NiPdTi2Si4 (Pm, monoclinic), [010], [001] shear strain component = +2.25% by rSCAN (remark: doubtful) -> density of states within about 0.2 eV of the Fermi level 0.280 states/eV per atom
LaC6 (Pm-3m, cubic) by r2SCAN+rVV10 -> density of states within about 0.2 eV of the Fermi level 0.350 states/eV per atom
SnAu3 (I4/mmm) by r²SCAN -> density of states within about 0.2 eV of the Fermi level 0.232 states/eV per atom, mean Fermi velocity 9.741 10⁵ m/s
NbZrBa2O6 (P4/mmm, tetragonal), ε_[001] = -4.5%, uniaxial by LDA -> density of states within about 0.2 eV of the Fermi level 0.204 states/eV per atom
AlMo2W (Ama2, orthorhombic), ε_[001] = +2.4%, uniaxial by PBEsol -> density of states within about 0.2 eV of the Fermi level 0.443 states/eV per atom, energy relative to the unstrained cell 8.116 meV/atom, uniaxial stress, positive in tension 7.161 GPa
HMnO2 (Cmcm) by LDA+U -> density of states within about 0.2 eV of the Fermi level 0.246 states/eV per atom, spin polarisation near the Fermi level 100 %, largest spin moment on one atom 3.921 μB
MoReS2Te2 (P3m1, trigonal), (0001) plane strained biaxially by +1.6%, remaining dimensions unchanged by PBEsol -> density of states within about 0.2 eV of the Fermi level 0.477 states/eV per atom
B2 RuZr (Pm-3m, cubic) by PBEsol -> density of states within about 0.2 eV of the Fermi level 0.313 states/eV per atom, mean Fermi velocity 6.887 10⁵ m/s, shear modulus (Hill average) 84.67 GPa, Young's modulus (Hill average) 222.4 GPa, elastic constant C11 355.4 GPa, elastic constant C12 120.5 GPa
B5N3As2 (R3m, rhombohedral) by GFN1-xTB (tight binding) -> density of states within about 0.2 eV of the Fermi level 0.023 states/eV per atom
ordered Mg0.5Cd0.5 (P3m1, trigonal), (0001) plane strained biaxially by +4.5%, remaining dimensions unchanged by WC (remark: doubtful: the k-mesh, or the interpolation on it, may be too coarse) -> density of states within about 0.2 eV of the Fermi level 0.442 states/eV per atom
ordered InP0.2Sb0.8 (R3m, rhombohedral), [0001], [1-100] shear strain component = +2.25% by PBE (remark: doubtful) -> density of states within about 0.2 eV of the Fermi level 0.047 states/eV per atom
GaInSbCl (P3m1, trigonal), under an applied pressure of 3 GPa by r²SCAN -> density of states within about 0.2 eV of the Fermi level 0.337 states/eV per atom
CoNi2 (P-3m1), +4.5% shear strain between [1-100] and [0001] by r²SCAN -> density of states within about 0.2 eV of the Fermi level 1.009 states/eV per atom, mean Fermi velocity 3.578 10⁵ m/s, spin polarisation near the Fermi level -72.81 %, largest spin moment on one atom 1.917 μB, energy relative to the unstrained cell 4.694 meV/atom, shear stress 3.079 GPa
Ta2RuN3 (P-6) by PBEsol -> density of states within about 0.2 eV of the Fermi level 0.634 states/eV per atom
TaBiBa2O6 (P4/mmm, tetragonal), under an applied pressure of 2.5 GPa by r²SCAN -> density of states within about 0.2 eV of the Fermi level 0.095 states/eV per atom
Os (P63/mmc), at 2 GPa by PBE -> density of states within about 0.2 eV of the Fermi level 0.597 states/eV per atom, mean Fermi velocity 7.726 10⁵ m/s, Drude plasma energy (mean over directions) 8.393 eV, Drude plasma energy (in the basal plane) 7.912 eV, Drude plasma energy (along c) 9.282 eV, resistivity times mean free path, ρλ (mean over directions) 5.573 10⁻¹⁶ Ω m²
AlNb6Sb (Pm-3, cubic), ε_[111] = +0.5%, uniaxial by PBEsol -> density of states within about 0.2 eV of the Fermi level 1.328 states/eV per atom, energy relative to the unstrained cell 0.164 meV/atom, uniaxial stress, positive in tension 0.600 GPa
Fe2BiTiO6 (R3, rhombohedral) by r²SCAN (remark: not the ground state) -> density of states within about 0.2 eV of the Fermi level 0.471 states/eV per atom, spin polarisation near the Fermi level -100 %, largest spin moment on one atom 3.915 μB
Au2MnLa (P4/mmm, tetragonal) by LDA -> density of states within about 0.2 eV of the Fermi level 0.675 states/eV per atom, mean Fermi velocity 4.299 10⁵ m/s, spin polarisation near the Fermi level -25.76 %, largest spin moment on one atom 3.832 μB
Ge2Pb3C3Sn2 (R3m) by PBEsol -> density of states within about 0.2 eV of the Fermi level 0.231 states/eV per atom
VGaGe2 (R3m, rhombohedral) by LDA -> density of states within about 0.2 eV of the Fermi level 0.705 states/eV per atom, mean Fermi velocity 4.248 10⁵ m/s
α-Sn (Fd-3m) by WC -> density of states within about 0.2 eV of the Fermi level 0.064 states/eV per atom, shear modulus (Hill average) 21.00 GPa, Young's modulus (Hill average) 54.00 GPa, elastic constant C11 62.44 GPa, elastic constant C12 31.88 GPa, elastic constant C44 25.98 GPa [observed: C11 = 69 GPa (semiconducting form), C12 = 29.3 GPa (gray tin), C44 = 36.2 GPa (gray tin, 300 K); Sn (I41/amd): Young's modulus = 53.94 GPa (polycrystal, 298 K); Sn (β-Sn (white), I41/amd): shear modulus = 19.9 GPa]
Ru2Co3Ni3 (P4mm) by SCAN -> density of states within about 0.2 eV of the Fermi level 0.826 states/eV per atom, spin polarisation near the Fermi level -32.38 %, largest spin moment on one atom 2.021 μB
PtVTe4 (P2/m, monoclinic) by PBE+D3(BJ) -> density of states within about 0.2 eV of the Fermi level 0.587 states/eV per atom, spin polarisation near the Fermi level 46.52 %, largest spin moment on one atom 1.548 μB
MnNi2In (Fm-3m) by PBEsol -> density of states within about 0.2 eV of the Fermi level 0.699 states/eV per atom, mean Fermi velocity 4.593 10⁵ m/s, spin polarisation near the Fermi level -34.12 %, largest spin moment on one atom 3.561 μB [observed: ordered moment = 3.7 μB (for Mn, 15 K, XMCD)]
AlB2-type hafnium diboride (P6/mmm, hexagonal), ε_[0001] = +1.5%, uniaxial by WC -> density of states within about 0.2 eV of the Fermi level 0.092 states/eV per atom
Ta3Si5 (P4/mmm) by r2SCAN+rVV10 -> density of states within about 0.2 eV of the Fermi level 0.735 states/eV per atom
copper(II) oxide (P63mc, hexagonal) by PBE -> density of states within about 0.2 eV of the Fermi level 1.122 states/eV per atom, mean Fermi velocity 2.275 10⁵ m/s
GaGe2SbTe5 (P3m1) by rev-vdW-DF2 -> density of states within about 0.2 eV of the Fermi level 0.279 states/eV per atom
Sn5PbCa2 (Pmmm, orthorhombic) by r²SCAN -> density of states within about 0.2 eV of the Fermi level 0.341 states/eV per atom
Al3NSb2 (P3m1, trigonal), constrained to the Al3NAs2 lattice by revPBE -> density of states within about 0.2 eV of the Fermi level 0.302 states/eV per atom
SnIn (Cmme, orthorhombic), under an applied pressure of 1.5 GPa by PBE -> density of states within about 0.2 eV of the Fermi level 0.469 states/eV per atom, mean Fermi velocity 10.39 10⁵ m/s